crystal & space group & system & functional & remark & result & experiment \\
\hline
ordered Zr$_{0.25}$Ti$_{0.75}$O$_{2}$ & Cm, No. 8 & (010) plane strained biaxially by +2% & rigid-ion Morse (force field) & - & elastic strain energy 9.999 meV per atom; avg. in-plane stress (+ = tension) 6.212 GPa & - \\
GeSi3O8 & Cmmm & +2.4% biaxial strain in the (001) plane & DFT-PBE & - & electron effective mass 0.39 m0 & - \\
α-zirconium monosilicide & - & - & DFT-PBEsol & - & mean density of states in a window of roughly ±0.2 eV centred on E$_{F}$ 0.239 states/eV per atom & - \\
PbSi$_{5}$ & C2/m, No. 12 & - & PET-OMat-S (machine-learned potential) & - & average volume per atom 23.3 Å³/atom & - \\
TiO2-II & Pbcn & +3% biaxial strain in the (010) plane, other dimensions held & vdW-DF-cx & - & theoretical smallest valence-to-conduction band gap at the same k-point 2.357 eV & unstrained TiO2 (anatase, I41/amd): smallest direct gap = 3.5 eV \\
YMn6Sn6 & P6/mmm & - & DFT-PBE & - & net magnetization 0.99 μ_B/atom & - \\
Mn$_{3}$Fe$_{3}$Sn$_{2}$N$_{2}$ & P$\bar{4}$m2, No. 115 & (100) plane strained biaxially by +1.6% & DFT-PBE & - & mean density of states in a window of roughly ±0.2 eV centred on E$_{F}$ 0.827 states/eV per atom; spin polarisation near the Fermi level -11.07 %; maximum local spin moment 2.458 Bohr magnetons; elastic strain energy 3.902 meV per atom; avg. in-plane stress (+ = tension) 3.596 GPa & - \\
FeCo$_{4}$Ni & P3m1, No. 156 & (0001) plane strained biaxially by +0.5% & DFT-PBEsol & - & net magnetization 1.57 μ_B/atom & - \\
B2 cobalt monoaluminide & - & under an applied pressure of 6 GPa & DFT-PBE & - & average volume per atom 11.3 Å³/atom & - \\
ordered Si$_{0.5}$Sn$_{0.5}$ & Cm, No. 8 & - & PBE+SOC & - & mean density of states in a window of roughly ±0.2 eV centred on E$_{F}$ 0.063 states/eV per atom & - \\
Li4TiO4 & Cmcm & +1% uniaxial strain along [001], other dimensions held & GLLB-SC & doubtful: the k-points may have missed a band edge, or a crossing of bands & electron effective mass 5.00 m0 & - \\
Ti2CrN3 & P-3m1 & +4.5% shear strain between [1-100] and [0001] & DFT-r2SCAN & - & mean density of states in a window of roughly ±0.2 eV centred on E$_{F}$ 0.373 states/eV per atom; spin polarisation near the Fermi level 3.53 %; maximum local spin moment 2.673 Bohr magnetons; elastic strain energy 11.38 meV per atom; shear stress 8.665 GPa & - \\
Mg2CdZnSe4 & Pm & +1% uniaxial strain along [100] & PBE0@PBE & - & theoretical smallest valence-to-conduction band gap at the same k-point 3.073 eV & - \\
AuTlTe$_{2}$ & I$\bar{4}$m2, No. 119 & (001) plane strained biaxially by -2.25% & DFT-PBEsol & - & average volume per atom 28.0 Å³/atom & - \\
Li$_{2}$ScTaS$_{4}$ & P2/m, No. 10 & - & DFT-PBE & - & density 4.519 g/cm^3; mean NN distance 2.543 Å; lattice constant a 6.134 Å; cell length b 3.496 Å; c 6.307 Å; β (conventional cell) 90.27 degrees & - \\
GaB$_{2}$N$_{2}$P & P3m1, No. 156 & - & DFT-r2SCAN & - & average volume per atom 9.8 Å³/atom & - \\
Ga$_{6}$P$_{5}$As & P$\bar{4}$m2, No. 115 & uniaxial [100] strain of +0.5% & GFN1-xTB (tight binding) & - & elastic strain energy 0.173 meV per atom; tension-positive uniaxial stress 0.486 GPa & - \\
ordered SrZr$_{0.5}$Hf$_{0.5}$O$_{3}$ & Amm2, No. 38 & - & AM05 & doubtful: the result may have an error that comes from the set-up or the analysis & electron effective mass 0.61 m0 & - \\
PtSSe & - & sheet & DFT-PBE & - & formation energy from the elements -0.36 eV per atom & - \\
BAlSbAs & Cm, No. 8 & - & DFT-PBEsol & - & relative energy taking the Pm atomic ordering with 50% unlike-species pairs as zero -38.62 meV per atom & - \\
Al$_{4}$SbN$_{3}$ & Cm, No. 8 & constrained to the Al$_{4}$AsN$_{3}$ lattice & DFT-PBEsol & - & mean density of states in a window of roughly ±0.2 eV centred on E$_{F}$ 0.171 states/eV per atom & - \\
SiC$_{3}$ & R3m, No. 160 & (0001) plane strained biaxially by +0.75% & SevenNet-0 (machine-learned potential) & - & average volume per atom 8.2 Å³/atom & - \\
AuBiSn$_{2}$O$_{6}$ & Pmm2, No. 25 & - & DFT-PBE & doubtful & lattice constant a 4.101 Å; cell length b 8.716 Å; c 4.046 Å & - \\
AgIn & Pm$\bar{3}$m, No. 221 & - & PBE+D3 & - & mean density of states in a window of roughly ±0.2 eV centred on E$_{F}$ 0.394 states/eV per atom; average Fermi velocity 12.13 10⁵ m/s & - \\
ScHf2Nb & Pmm2 & -1.5% biaxial strain in the (001) plane & DFT-PBE & - & average volume per atom 21.2 Å³/atom & - \\
lanthanum aluminium oxide & P6$_{3}$/mmc, No. 194 & - & DFT-r2SCAN & - & theoretical smallest valence-to-conduction band gap at the same k-point 4.034 eV & LaAlO3 (R-3c): band gap = 5.6 eV (single crystal, optical measurement) \\
Hf$_{2}$ZrNbO$_{8}$ & P$\bar{4}$m2, No. 115 & - & DFT-PBE & doubtful & mean density of states in a window of roughly ±0.4 eV centred on E$_{F}$ 0.259 states/eV per atom & - \\
titanium disulphide & P6$_{3}$/mmc, No. 194 & - & PBE+D3(BJ) & - & bulk modulus 50 GPa & TiS2 (P-3m1): bulk modulus = 45.9 GPa \\
litharge (plumbous oxide) & - & - & rev-vdW-DF2 & - & lattice constant a 4.033 Å; c 5.038 Å; density 9.047 g/cm^3; mean NN distance 2.341 Å & a = 3.97 Å (tP4), density = 9.14 g/cm³ (litharge, printed as specific gravity) \\
spinel zinc gallium oxide & - & - & DFT-PBE & - & electron effective mass 0.22 m0 & - \\
ZnCdC2O6 & R-3 & - & DFT-HSE06 & - & theoretical smallest valence-to-conduction band gap at the same k-point 6.158 eV & - \\
Ta2Fe3Ga & P63/mmc & - & DFT-PBE & - & formation energy from the elements -0.27 eV per atom & - \\